Simulation summary

K₂Sb₂SSe₃ (P1), external pressure of 6 GPa / r2SCAN / calculated band gap: 0.87 eV
Al₅SiS₄ (I4/m), external pressure of 4 GPa / PBEsol / calculated band gap: 0.00 eV
Ni2AuSn4 (R-3m), at 4 GPa / r2SCAN / calculated band gap: 0.00 eV
Mn₃Si (Pm3̄n), ISPIN = 1 / PBEsol / calculated band gap: 0.00 eV; vs lab value: Mn3Si (Fm-3m): band gap = 0 eV (a metal, no gap)